DFT results

With HSE06 hybrid DFT, we obtain for Ag2GeS3 (No. 36) a theoretical band gap of 1.64 eV. Experimentally, it has an optical gap of 2.04 eV (extrapolated as for an indirect gap, at an unstated temperature, by diffuse reflectance, on a polycrystalline sample).
Calculations on full-Heusler AlTaFe2 with r2SCAN meta-GGA yield a gap slope with pressure of 3.5 meV/GPa, a theoretical gap slope with log volume of -0.83 eV, a theoretical least direct gap slope with log volume of -0.92 eV and a hydrostatic bulk modulus of 239 GPa.